{"formula": "monoclinic GaCuSSe", "sg": "Cc, No. 9", "case": "(010) slab, 15.4 Å film", "xc": "PBEsol", "surface energy per unit area [J/m²]": 0.47}
{"formula": "rhombohedral ZrSeTe", "sg": "R3m, No. 160", "case": "isolated sheet, 1 layer", "xc": "PBE+D3(BJ)", "remark": "doubtful", "E_vac − E_CBM [eV]": 5.14}
{"formula": "monoclinic W3NbS8", "sg": "Cm, No. 8", "case": "isolated sheet, 1 layer", "xc": "PBE+D3(BJ)", "D(E) averaged from about 0.2 eV below to about 0.2 eV above EF [states/eV per atom]": 0.317}
{"formula": "monoclinic Ni2MnCl6", "sg": "C2/m, No. 12", "xc": "rev-vdW-DF2", "remark": "doubtful", "hole effective mass (harmonic mean over directions) [mₑ]": 1.822}
{"formula": "rhombohedral Sn2ZnCdO6", "sg": "R3, No. 146", "case": "neutral Sn on the Zn site (Sn_Zn), 40-atom cell", "xc": "PBEsol", "avg. 1NN radial relaxation around the defect (+ outward, − inward) [Å]": 0.024, "maximum host-atom displacement Δr_max [Å]": 0.165}
{"formula": "α-AlRbF4", "sg": "P4/mbm, No. 127", "xc": "PBE", "volume [Å³/atom]": 14.6, "measured": "volume 13.75 Å³/atom (diffraction)"}
{"formula": "monoclinic NiPS3", "sg": "C2/m, No. 12", "case": "neutral interstitial C atom (C_i), 30-atom cell", "xc": "r2SCAN+rVV10", "net magnetic moment of the simulation cell (spin only) [μ_B]": 0.000, "maximum atom-resolved spin moment [μ_B]": 1.365}
{"formula": "cubic NbCsO3", "sg": "Pm-3m, No. 221", "xc": "LDA", "longitudinal sound velocity vl (polycrystalline) [km s⁻¹]": 7.393, "shear sound speed (polycrystalline) [km s⁻¹]": 4.362, "Debye temperature (elastic) [K]": 604.4}
{"formula": "trigonal Sn2S2SeTe", "sg": "P3m1, No. 156", "case": "neutral Se on the S site (Se_S) (site 1 of 4), 36-atom cell, from the pure elements", "xc": "PBE+D3(BJ)", "defect formation enthalpy ΔHf [eV]": 0.21}
{"formula": "RuCoSi2", "sg": "P21", "xc": "LDA", "D(E) averaged from about 0.2 eV below to about 0.2 eV above EF [states/eV per atom]": 0.796, "maximum atom-resolved spin moment [μ_B]": 0.000}
{"formula": "trigonal PtIrCs4F12", "sg": "P-3m1, No. 164", "case": "neutral interstitial H atom (H_i), 36-atom cell", "xc": "PBE", "maximum host-atom displacement Δr_max [Å]": 0.668}
{"formula": "HfO2", "case": "(100)-oriented film, about 8 Å thick, with S for the outermost O", "xc": "HSE06@PBE", "calculated minimum direct energy gap [eV]": 2.648}
{"formula": "Zr3SiC4", "sg": "P63mc", "xc": "PBE", "density [g/cc]": 5.091, "mean nearest-neighbor separation [Å]": 2.001, "a-axis length [Å]": 7.394, "c-axis lattice parameter [Å]": 4.820, "mean interatomic distance between silicon and its 4 nearest neighbouring atoms [Å]": 1.951, "mean interatomic distance between zirconium and its 4 nearest neighbouring atoms [Å]": 2.227}
{"formula": "hexagonal ZrHf", "sg": "P-6m2, No. 187", "xc": "PBE", "D(E) averaged from about 0.2 eV below to about 0.2 eV above EF [states/eV per atom]": 0.907, "mean Fermi speed [10⁵ m/s]": 3.112}
{"formula": "rhombohedral Al3Ni", "sg": "R-3m, No. 166", "case": "(11-20) slab, 5.6 Å film", "xc": "PBEsol", "E_vac − EF [eV]": 4.33}
{"formula": "rhombohedral SrCaF4", "sg": "R-3m, No. 166", "case": "(11-20) slab, 7.9 Å film", "xc": "PBEsol", "ionization potential [eV]": 6.66}
{"formula": "post-perovskite IrCaO3", "xc": "PBEsol", "D(E) averaged from about 0.4 eV below to about 0.4 eV above EF [states/eV per atom]": 0.486, "near-EF spin polarization [%]": -14.03, "maximum atom-resolved spin moment [μ_B]": 0.398}
{"formula": "D019 AlTi3", "case": "(0001) slab, 9.2 Å film", "xc": "PBE", "calculated E_gap [eV]": 0.00, "measured": "bulk AlTi3 (P63/mmc): band gap 0 eV (metallic, no gap)"}
{"formula": "trigonal MoSSe", "sg": "P-3m1, No. 164", "case": "isolated sheet, 4 layers", "xc": "optB88-vdW", "calculated E_gap [eV]": 0.79, "measured": "MoSSe (Janus 1H monolayer, P3m1): optical gap 1.75 eV (monolayer, 77 K, photoluminescence)"}
{"formula": "scheelite-type ReAgO4", "case": "neutral Ag-site vacancy (V_Ag), 48-atom cell", "xc": "r2SCAN", "avg. 1NN radial relaxation around the defect (+ outward, − inward) [Å]": 0.067, "maximum host-atom displacement Δr_max [Å]": 0.130}
{"formula": "monoclinic Al3Ga2In3PN7", "sg": "Cm, No. 8", "xc": "PET-OMat-S (machine-learned potential)", "ΔEf [eV/atom]": -0.49}
{"formula": "rhombohedral CuPdSi3Ge", "sg": "R3m, No. 160", "xc": "PBE", "density [g/cc]": 5.537, "mean nearest-neighbor separation [Å]": 2.456, "a-axis length [Å]": 4.168, "c-axis lattice parameter [Å]": 19.54, "mean interatomic distance between silicon and its 4 nearest neighbouring atoms [Å]": 2.508, "mean interatomic distance between germanium and its 4 nearest neighbouring atoms [Å]": 2.548}
{"formula": "ZrTiS2Se2", "sg": "P3m1", "case": "As substituting for Se (next to 3 Ti), 12.5% As", "xc": "LDA", "remark": "doubtful", "net magnetic moment of the simulation cell (spin only) [μ_B]": 0.000, "maximum atom-resolved spin moment [μ_B]": 0.000}
{"formula": "orthorhombic TiZrHfN3", "sg": "Imm2, No. 44", "case": "neutral N-site vacancy (V_N) (site 1 of 3), 30-atom cell, from the pure elements", "xc": "SevenNet-0 (machine-learned potential)", "defect formation enthalpy ΔHf [eV]": 2.94}
{"formula": "Nb2CP MAX phase", "case": "Zr replacing Nb (Zr_Nb), 1 in 16", "xc": "PBEsol", "substitutional energy [eV]": -0.69}
{"formula": "Ga6TeSe5", "case": "sheet", "xc": "HSEsol", "calculated largest gap near EF [eV]": 2.863, "calculated energy of the lowest unoccupied state relative to the highest occupied state [eV]": 2.863}
{"formula": "monoclinic ZnMn3F8", "sg": "P2/m, No. 10", "xc": "PBE", "net magnetic moment μ [Bohr magnetons per atom]": 1.25}
{"formula": "cubic Co3O4", "sg": "Fd-3m, No. 227", "case": "neutral Co-site vacancy (V_Co) (4-fold site), 28-atom cell", "xc": "PBE", "avg. 1NN radial relaxation around the defect (+ outward, − inward) [Å]": 0.079, "maximum host-atom displacement Δr_max [Å]": 0.080}
{"formula": "tetragonal WO3", "sg": "P4/ncc", "case": "Nb substituting for W, 1 in 8", "xc": "r2SCAN", "remark": "doubtful: the moment doesn't fit the electron count, so bands are partly filled on this k-mesh", "net magnetic moment of the simulation cell (spin only) [μ_B]": 0.693, "maximum atom-resolved spin moment [μ_B]": 0.079}
{"formula": "Cd2PCl", "sg": "R3m", "case": "(11-20) surface, 8.6 Å film", "xc": "LDA", "remark": "doubtful: it includes the strain energy of another functional's geometry", "surface energy per unit area [J/m²]": 0.29}
{"formula": "θ-CuAl2", "sg": "I4/mcm, No. 140", "case": "Au replacing Cu (Au_Cu), 1 in 8", "xc": "LDA", "substitutional energy [eV]": -0.21}
{"formula": "orthorhombic Pt7Ir", "sg": "Cmmm, No. 65", "case": "In replacing Ir (In_Ir), 1 in 4", "xc": "PBE", "D(E) averaged from about 0.4 eV below to about 0.4 eV above EF [states/eV per atom]": 1.360}